Simulation summary

compound & symmetry & case & method & volume per atom [A^3/atom] & observed \\
\hline
MoNbCN & #160 & at 10 GPa & r2SCAN & 10.5 & - \\
NiTi2 & #140 & - & HSE06 & 14.6 & NiTi2 (Fd-3m): volume 14.94 Å³/atom (diffraction) \\
CaCs2H2F2 & #139 & - & r²SCAN+D3(BJ) & 22.2 & - \\
Sn2Si5C & #35 & - & PET-OMat-S (machine-learned potential) & 20.7 & - \\
Ge5SSe3Te & #160 & at 3 GPa & PBEsol & 21.0 & - \\
Ca2SbPtN2 & Pmmm & - & LDA & 17.3 & - \\
Cu2ZnIn2Se3S2 & Cm & - & PBEsol & 22.3 & - \\
Li4Cs2Br5Cl & #121 & at 0.5 GPa & LDA & 25.9 & - \\